Simulation summary

When Mg2ZnS3 (Imm2, orthorhombic) is calculated with r2SCAN, the calculated E_gap is 3.6 eV.

We ran r2SCAN+rVV10 on Sb2SiO5 (Cmc2_1, orthorhombic) and found that its formation energy per atom is -2.0 eV/atom.

When MgHgSeS (R3m) is calculated with r2SCAN+rVV10, the G-modulus is 15 GPa and the elastic modulus is 42 GPa.

We ran r2SCANh, of the electrons alone, at long wavelengths on ordered BaZr0.125Ti0.875O3 (I4mm, tetragonal) and found that its refractive index anisotropy (Δn) is 0.096 and its index of refraction (n) is 2.240.

We ran r2SCAN+U on monoclinic CuNb2O6 (P21/c) and found that its magnetic moment is 0.0 μB per atom.

We ran Boltzmann equation in PET-MAD, on a structure that the potential relaxed and DFT didn't on HgGa2GeAs4 (I-42m, tetragonal) (temperature: 300, grain: 50) and found that its fractional contribution of the wave-like channel to κph at room temperature from the BTE using a machine-learning potential (MLP) is 1.28 %, its four-phonon scattering rate normalized to the total rate for heat-carrying phonons at room temperature (BTE with MLP force constants) is 13.6 %, its mean free path above which phonons carry half of the heat at room temperature (Boltzmann transport, machine-learned potential) is 87.3 nm, its lattice thermal conductivity along the a axis at room temperature from the Boltzmann transport equation with a machine learning interatomic potential is 7.39 W m⁻¹ K⁻¹, its κph,b (300 K, MLIP + BTE) is 7.39 W m⁻¹ K⁻¹ and its lattice thermal conductivity along the c axis at room temperature (BTE, MLIP) is 6.59 W m⁻¹ K⁻¹.

We ran Boltzmann equation in r2SCAN on PbTeO3 (P41) (temperature: 300) and found that its average κL (r2SCAN, 300 K) is 0.77 W m⁻¹ K⁻¹, its lowest principal lattice thermal conductivity at room temperature from the phonon Boltzmann equation with r2SCAN force constants is 0.70 W m⁻¹ K⁻¹, its lattice thermal conductivity anisotropy ratio κ_max/κ_min at room temperature (BTE, r2SCAN) is 1.17, its mean phonon Γ/ω at room temperature (r2SCAN BTE) is 7.02 % and its coherence fraction κC/(κP + κC) at room temperature from r2SCAN BTE calculations is 42.30 %.

When Si2Te3 (P6_3/mmc, hexagonal) is calculated with vdW-DF-cx, the D_calc is 5.62 g/cm3, the formation energy with respect to competing phases is 23 meV atom⁻¹ and the Fermi-level density of states is 0.25 per eV per atom. Measurements on Si2Te3 (hexagonal, P-31c) find a density of 4.5 g/cm³.

We ran r2SCAN on Ag4SO4 (I-42m) and found that its calculated smallest direct gap is 0.19 eV.

We ran Boltzmann equation in r2SCAN on ZrSnO4 (Pmmm, orthorhombic) (temperature: 300) and found that its isotropic average of the lattice thermal conductivity tensor at room temperature (Boltzmann transport, r2SCAN meta-GGA) is 24.03 W m⁻¹ K⁻¹, its lowest principal lattice thermal conductivity at room temperature from the phonon Boltzmann equation with r2SCAN force constants is 20.51 W m⁻¹ K⁻¹, its lattice thermal conductivity anisotropy ratio κ_max/κ_min at room temperature (BTE, r2SCAN) is 1.50, its mean phonon Γ/ω at room temperature (r2SCAN BTE) is 1.30 % and its coherence fraction κC/(κP + κC) at room temperature from r2SCAN BTE calculations is 2.00 %.

When HfSi2 (P6_222, hexagonal) is calculated with a learned potential, at 300 K with vibrations, on a structure that the potential relaxed and DFT didn't, the volume at room temperature from a machine-learned potential including vibrational effects is 16.19 Å³/atom. In experiments on HfSi2 (Cmcm), the volume is 16.23 Å³/atom (diffraction).

We ran r2SCAN on ordered Mg0.5Cd0.5I2 (I-4, tetragonal) and found that its K0 is 7 GPa.